{"formula": "PdSe2Br6", "sg": "P-1", "case": "at 3 GPa", "xc": "r2SCAN+rVV10", "theoretical band-gap energy [eV]": 1.0}
{"formula": "Ti2Mo2CN3", "sg": "Imm2, no. 44", "xc": "HSE12+SOC", "theoretical band-gap energy [eV]": 0.0}
{"formula": "Al3NPAs", "sg": "Imm2, no. 44", "case": "-3% biaxial strain in the (001) plane", "xc": "hybrid DFT (HSE06)", "theoretical Eg^dir [eV]": 0.743}
{"formula": "BaAg2VS4", "sg": "I222, no. 23", "xc": "BEEF-vdW", "E_f [eV atom⁻¹]": -1.0}
{"formula": "TiCo2ZnGe2", "sg": "P-3m1, no. 164", "xc": "DFT (PBEsol)", "ρ(300 K) [uOhm cm]": 40}
{"formula": "Y3CuS6", "sg": "P-1, no. 2", "xc": "hybrid DFT (HSE06)", "theoretical band-gap energy [eV]": 0.7}
{"formula": "HfTaNbC3", "sg": "I4mm", "xc": "SevenNet-l3i5 (machine-learned potential)", "E_f [eV atom⁻¹]": -0.7}
{"formula": "Pb3Si4", "sg": "R-3m, no. 166", "case": "on the lattice of Sn3Si4", "xc": "hybrid DFT (HSE06)", "DOS within ~0.4 eV of EF [states/eV per atom]": 0.060}
{"formula": "YSc2Rh3Ni6", "sg": "C2/m, no. 12", "xc": "PET-OMat-S (machine-learned potential)", "aggregate shear-wave velocity VS [km/s]": 2.651, "θD^el [K]": 366.1}
{"formula": "In3NAsSb", "sg": "P3m1, no. 156", "case": "+1% uniaxial strain along [1-100]", "xc": "DFT (r2SCAN)", "remark": "doubtful", "direction-averaged Drude plasma frequency [eV]": 1.984, "bulk resistivity × MFP, directional mean [10⁻¹⁶ Ω m²]": 70.79}
{"formula": "CoTaO3", "sg": "R-3, no. 148", "xc": "BLYP", "remark": "doubtful", "effective mass of electrons [m₀]": 1.91}
{"formula": "Sc3ZrN4", "sg": "Cmmm, no. 65", "xc": "DFT (PBEsol)", "ρ(300 K) [uOhm cm]": 11}
{"formula": "F", "sg": "P63/m, no. 176", "case": "at 4 GPa", "xc": "DFT-LDA", "minimum optical phonon frequency ω_min at the Γ point (imaginary modes negative) [cm⁻¹]": -137.3}
{"formula": "MgPd2Zn3", "sg": "P6/mmm", "xc": "DFT (r2SCAN)", "remark": "without LO-TO splitting", "highest Γ-point phonon frequency [cm⁻¹]": 285}
{"formula": "InGaPAs", "sg": "P2221, no. 17", "xc": "hybrid DFT (HSE06)", "E_f [eV atom⁻¹]": -0.4}
{"formula": "Al2NP", "sg": "Pmn21, no. 31", "case": "at 6 GPa", "xc": "DFT (r2SCAN)", "length of lattice vector a [Å]": 3.370, "unit-cell edge length b [Å]": 6.116, "c [Å]": 5.424, "theoretical density [g/cc]": 2.939, "mean nearest-neighbour distance [Å]": 1.992, "distance from aluminum to the closest atom in its first coordination shell [Å]": 1.891}
{"formula": "MgPbSSe", "sg": "P4/mmm, no. 123", "xc": "WC", "theoretical band-gap energy [eV]": 0.0}
{"formula": "double perovskite Ca3WO6", "case": "+2.4% biaxial strain in the (100) plane, other dimensions held", "xc": "r2SCAN+D3(BJ)-ATM", "strain energy per atom [meV atom⁻¹]": 13.84, "avg. in-plane stress (+ = tension) [GPa]": 6.852}
{"formula": "CaMgF4", "sg": "I41/a, no. 88", "xc": "DFT (PBEsol)", "V/N [Å³/atom]": 12}
{"formula": "Nowotny–Juza LiMgAs", "xc": "SCAN0", "theoretical Eg^dir [eV]": 3.511}
{"formula": "SnHg3S4", "sg": "P-43m, no. 215", "xc": "DFT (r2SCAN)", "remark": "without LO-TO splitting", "highest Γ-point phonon frequency [cm⁻¹]": 259}
{"formula": "ScTaN2O", "sg": "Pmc21, no. 26", "xc": "DFT (r2SCAN)", "effective mass of electrons [m₀]": 0.76}
{"formula": "BeHgZn3S5", "sg": "R3m, no. 160", "xc": "SG4", "E_f [eV atom⁻¹]": -0.6}
{"formula": "Rb2NaTa3O9", "sg": "P-3m1", "xc": "r2SCAN+D3(BJ)-ATM", "remark": "doubtful", "hole effective mass (harmonic mean over directions) [m₀]": 1.496}
{"formula": "In2Al4P3As3", "sg": "P3m1, no. 156", "xc": "hybrid DFT (HSE06)", "theoretical band-gap energy [eV]": 1.4}
{"formula": "NaLiAu2Pb2Te4", "sg": "P2, no. 3", "xc": "DFT (PBEsol)", "remark": "without LO-TO splitting", "highest Γ-point phonon frequency [cm⁻¹]": 270}
{"formula": "BaCu2Te2", "sg": "P-3m1, no. 164", "xc": "hybrid DFT (HSE06)", "theoretical band-gap energy [eV]": 1.5}
{"formula": "Ga2O3", "sg": "Pbcn", "case": "+0.5% biaxial strain in the (010) plane", "xc": "DFT (r2SCAN)", "remark": "without LO-TO splitting", "highest Γ-point phonon frequency [cm⁻¹]": 727, "observed": "unstrained Ga2O3 (beta (monoclinic), C2/m): highest zone-centre phonon = 766.2 cm⁻¹ (single crystal, Raman spectroscopy)"}
{"formula": "Sc2ZrGa", "sg": "Pmmm, no. 47", "xc": "DFT (PBEsol)", "νH": 0.317, "aggregate compressional wave velocity VP [km/s]": 4.822, "aggregate shear-wave velocity VS [km/s]": 2.496, "θD^el [K]": 305.4}
{"formula": "ordered MoS0.5Se1.5", "sg": "C2/m, no. 12", "xc": "PBEsol+DMFT", "highest long-lived on-site d-electron moment in the paramagnetic (PM) phase [μB]": 0.125, "highest instantaneous on-site magnetic moment of the d electrons [μB]": 1.796, "m*/m_band": 1.113}
{"formula": "SnMgSeTe", "sg": "P63mc, no. 186", "xc": "r2SCAN+rVV10", "V/N [Å³/atom]": 31}
{"formula": "Mo5WH6", "sg": "P-62m", "xc": "DFT (PBEsol)", "E_f [eV atom⁻¹]": -0.1}